Computed values

DFT (PBEsol) predicts that LaEuPo<sub>2</sub> [P4/mmm] (shear strain of +2.25% between the [001] and [100] directions) (remark: without LO-TO splitting) has a highest-frequency Γ mode without LO–TO splitting of 132 cm^-1.

MACE-MPA-0 (machine-learned potential) predicts that Mo3Rh2Co [P-6m2] (remark: without LO-TO splitting) has a highest-frequency Γ mode without LO–TO splitting of 198 cm^-1.

DFT (r2SCAN) predicts that Ir<sub>2</sub>CuZn [P4mm] (remark: without LO-TO splitting) has a highest-frequency Γ mode without LO–TO splitting of 224 cm^-1.

DFT (PBEsol) gives CdPb<sub>3</sub>S<sub>2</sub>Se<sub>2</sub> [Pmm2] (lattice fixed to that of MgPb<sub>3</sub>S<sub>2</sub>Se<sub>2</sub>) (remark: without LO-TO splitting) a highest-frequency Γ mode without LO–TO splitting of 202 cm^-1.

DFT (r2SCAN) gives BeCd<sub>2</sub>Zn<sub>5</sub>Se<sub>8</sub> [R3m] (remark: without LO-TO splitting) a highest-frequency Γ mode without LO–TO splitting of 532 cm^-1.

DFT (PBEsol) gives SnB<sub>2</sub>ZrS<sub>3</sub>O<sub>3</sub> [P1] (lattice fixed to that of PbB<sub>2</sub>ZrS<sub>3</sub>O<sub>3</sub>) (remark: without LO-TO splitting) a highest-frequency Γ mode without LO–TO splitting of 1271 cm^-1.

DFT (LDA) predicts that MgHfF<sub>6</sub> [R-3] (remark: without LO-TO splitting) has a highest-frequency Γ mode without LO–TO splitting of 708 cm^-1.

HSE03 predicts that CaCu<sub>4</sub>In [F-43m] (uniaxially strained by +0.75% along [001]) (remark: without LO-TO splitting) has a highest-frequency Γ mode without LO–TO splitting of 231 cm^-1.

DFT (PBEsol) predicts that BaPdAgCd [R3m] (remark: without LO-TO splitting) has a highest-frequency Γ mode without LO–TO splitting of 168 cm^-1.

MACE-MPA-0 (machine-learned potential) gives Ti4Al3 [P6/mmm] (+3% shear strain between [1-100] and [0001]) (remark: without LO-TO splitting) a highest-frequency Γ mode without LO–TO splitting of 414 cm^-1.

DFT (PBEsol) gives TiTa2Ru5Al2 [P4/mmm] (remark: without LO-TO splitting) a highest-frequency Γ mode without LO–TO splitting of 396 cm^-1.

DFT (PBEsol) gives Mg2HfO4 [C2/m] (remark: without LO-TO splitting) a highest-frequency Γ mode without LO–TO splitting of 717 cm^-1.

DFT (r2SCAN) gives Mo<sub>5</sub>Al [Cmmm] (remark: without LO-TO splitting) a highest-frequency Γ mode without LO–TO splitting of 363 cm^-1.

DFT (PBEsol) gives ordered K<sub>0.5</sub>Rb<sub>1.5</sub>PdH<sub>2</sub> [Amm2] (-2.4% uniaxial deformation along [010], cell otherwise fixed) (remark: without LO-TO splitting) a highest-frequency Γ mode without LO–TO splitting of 1704 cm^-1.

SevenNet-0 (machine-learned potential) gives Sr2AlBiO6 [I4/m] (remark: without LO-TO splitting) a highest-frequency Γ mode without LO–TO splitting of 630 cm^-1.

MACE-MPA-0 (machine-learned potential) gives HfAl<sub>2</sub>Mn<sub>3</sub> [P4/mmm] (shear strain of +3.6% between the [100] and [001] directions) (remark: without LO-TO splitting) a highest-frequency Γ mode without LO–TO splitting of 264 cm^-1.

DFT (r2SCAN) predicts that NbMo3 [Immm] (at 8 GPa) (remark: without LO-TO splitting) has a highest-frequency Γ mode without LO–TO splitting of 283 cm^-1.

HISS predicts that Rb<sub>2</sub>PI<sub>5</sub> [I4mm] (remark: without LO-TO splitting) has a highest-frequency Γ mode without LO–TO splitting of 359 cm^-1.

DFT (r2SCAN) gives PbZrO<sub>3</sub> (lead zirconate) [P2<sub>1</sub>/m] (under 8 GPa pressure) (remark: without LO-TO splitting) a highest-frequency Γ mode without LO–TO splitting of 679 cm^-1.

DFT (LDA) predicts that 2H-niobium disulfide (remark: without LO-TO splitting) has a highest-frequency Γ mode without LO–TO splitting of 416 cm^-1. Experiment gives NbS2 (3-layer polytype, R3m) a highest zone-centre phonon of 450 cm⁻¹ (Raman spectroscopy).

DFT (PBEsol) gives Mg<sub>3</sub>MoP<sub>4</sub> [Pmn2<sub>1</sub>] (+1% uniaxial deformation along [100], cell otherwise fixed) (remark: without LO-TO splitting) a highest-frequency Γ mode without LO–TO splitting of 420 cm^-1.

DFT (r2SCAN) gives WZnAl<sub>2</sub> [I-4m2] (under 5 GPa pressure) (remark: without LO-TO splitting) a highest-frequency Γ mode without LO–TO splitting of 384 cm^-1.

r²SCAN+rVV10 gives SrClI [P3m1] (remark: without LO-TO splitting) a highest-frequency Γ mode without LO–TO splitting of 176 cm^-1.

EAM (force field) gives Ag<sub>9</sub>Cu [P4/mmm] (remark: without LO-TO splitting) a highest-frequency Γ mode without LO–TO splitting of 191 cm^-1.